Benchmark for Mo3Al2C (P4132)

### Lattice constant a
| source | value | notes |
|---|---|---|
| DFT-PBEsol | 6.821 Å | calculated |
| DFT-r2SCAN | 6.857 Å | calculated |
| expt. | 6.865 Å | β-Mn type, cubic, nominal composition |
| expt. | 6.86 Å | beta-Mn type (A13) |
| expt. | 6.862 Å | β-Mn type, polycrystal, synthesized at 4 GPa, measured at ambient pressure, powder XRD |
| expt. | 6.864 Å | single crystal, 300 K |